First-principles data

Within r²SCAN+D3(BJ), InGa3S4 (P3m1) is found to have a formation energy of -0.78 eV/atom.

SbBN2 (Amm2, orthorhombic) (in the unit cell of AlBN2) was studied in rVV10, where its density of states within about 0.4 eV of the Fermi level equals 0.307 states/eV per atom.

Within PBEsol, Sr2NiWS6 (Fm-3m) is found to have a density of states within about 0.2 eV of the Fermi level of 0.469 states/eV per atom.

LiInO (P4/mmm, tetragonal) was studied in revPBE+D3(BJ), where its volume equals 13.2 Å³/atom.

AlGa2As3 (Imm2, orthorhombic) (ε = +1.6% along [010], all other strain components zero) was studied in PBEsol, where its mean distance to the nearest neighbour equals 2.470 Å, its shortest distance from As to its first shell of neighbours equals 2.465 Å and its longest distance from As to its first shell of neighbours equals 2.486 Å.

Mo was studied in AM05, where its density of states within about 0.2 eV of the Fermi level equals 0.613 states/eV per atom and its mean Fermi velocity equals 8.081 10⁵ m/s.

Zn5MgS6 (P3m1, trigonal) was studied in PBE (remark: doubtful: it includes the strain energy of another functional's geometry), where its formation energy equals -0.92 eV/atom.

Experimentally, unstrained ZnCd2Se3 (alloy, P63mc) has a band gap of 1.99 eV (295 K, photoluminescence). Within PBE, ZnCd2Se3 (I-4m2, tetragonal) ((001) plane strained biaxially by +2%) is found to have a theoretical smallest direct gap of 0.596 eV.

ordered In0.875Ga0.125 (Cmmm, orthorhombic) (ε = +1.5% along [100], all other strain components zero) was studied in PBE (remark: doubtful), where its energy relative to the unstrained cell equals 1.202 meV/atom.

delafossite AlAuO2 (R-3m, rhombohedral) was studied in r2SCAN, where its theoretical band gap equals 0.00 eV.

Measurements on Pd3Fe (Pm-3m) find a C44 of 90 GPa (L12 ordered (Cu3Au type), 80 K) and an ordered moment of 2.86 μB (for Fe, ordered alloy, neutron diffraction). L12 Pd3Fe was studied in PBEsol, where its elastic constant C12 equals 167.5 GPa, its elastic constant C44 equals 108.3 GPa, its largest spin moment on one atom equals 3.248 μB, its Poisson's ratio (Hill average) equals 0.327, its longitudinal speed of sound in a polycrystal equals 5.223 km/s and its transverse speed of sound in a polycrystal equals 2.649 km/s.

Mg (Im-3m, cubic) was studied in PBEsol, where its density of states within about 0.2 eV of the Fermi level equals 0.423 states/eV per atom, its elastic constant C11 equals 36.60 GPa, its elastic constant C12 equals 37.59 GPa and its elastic constant C44 equals 32.27 GPa.

GeGa2Te4 (I-4m2, tetragonal) was studied in SCAN, where its density of states within about 0.2 eV of the Fermi level equals 0.503 states/eV per atom.

MoAl2 (Fm-3m, cubic) was studied in rSCAN (remark: doubtful), where its formation energy equals 0.42 eV/atom.

In the lab, SiC (3C, F-43m) shows a formation enthalpy of -62.7 kJ/mol (298 K). Within AM05, 27R-SiC (R3m) is found to have a formation energy of -0.26 eV/atom.

ordered Sc0.5Ga0.5N (P-3m1, trigonal) (in the unit cell of ScInN2) was studied in GW (G0W0@PBEsol), where its theoretical smallest direct gap equals 1.631 eV.

W2Fe21C6 (Fm-3m) was studied in PBE, where its net magnetic moment equals 1.19 μB/atom.

In the lab, unstrained MnO2 (P42/mnm) shows an ordered moment of 2.34 μB (for Mn). MnO2 (P42nm) (-2% biaxial strain in the (001) plane) was studied in PBE, where its hole mass (harmonic mean over directions) equals 2.075 m_e, its largest spin moment on one atom equals 2.507 μB and its mean in-plane stress, positive in tension equals -7.853 GPa.

Within PBEsol, Zn2Hf (Fd-3m, cubic) (in the unit cell of HfW2) is found to have a lowest optical phonon at the zone centre (negative if imaginary) of 70.63 cm⁻¹.

Within PET-MAD-S 1.6 (machine-learned potential), In2CuSbS2 (I-4m2, tetragonal) is found to have a volume of 25.3 Å³/atom.

ordered WS0.25Se1.75 (Pm, monoclinic) (applied [010]–[001] shear of +2.4%) was studied in GFN1-xTB (tight binding), where its hole mass (harmonic mean over directions) equals 0.795 m_e, its energy relative to the unstrained cell equals 0.549 meV/atom and its shear stress equals 0.390 GPa.

Within PBEsol, BiScO3 (Cc, monoclinic) ((100) plane strained biaxially by -2.4%) is found to have an energy relative to the unstrained cell of 10.36 meV/atom and a mean in-plane stress, positive in tension of -4.996 GPa.

Within PBEsol, Al4Cu3Ni (Pmmm, orthorhombic) (ε = +3.6% along [100], all other strain components zero) is found to have a uniaxial stress, positive in tension of 5.447 GPa.

Nb2Ti2CN3 (Pmmm, orthorhombic) (ε = +1% along [010], all other strain components zero) was studied in PBEsol, where its density of states within about 0.2 eV of the Fermi level equals 0.402 states/eV per atom, its energy relative to the unstrained cell equals 1.974 meV/atom and its uniaxial stress, positive in tension equals 6.550 GPa.